| Crystal | Symmetry | Functional | Calculated minimum direct energy gap [eV] | expt. |
|---|---|---|---|---|
| Al3Sb2As | Cm | DD-r2SCANH | 1.437 | - |
| rhombohedral Li₂NaInCl₆ | No. 146 | HSE06 | 5.182 | - |
| tetragonal Cu₂Bi₂O₂SSe | No. 99 | HISS | 1.815 | BiCuOS0.5Se0.5 (alloy, P4/nmm): band gap = 0.89 eV (infrared diffuse reflectance) |
| trigonal Mg₂HgZn₃Se₆ | No. 156 | optB88-vdW | 0.418 | - |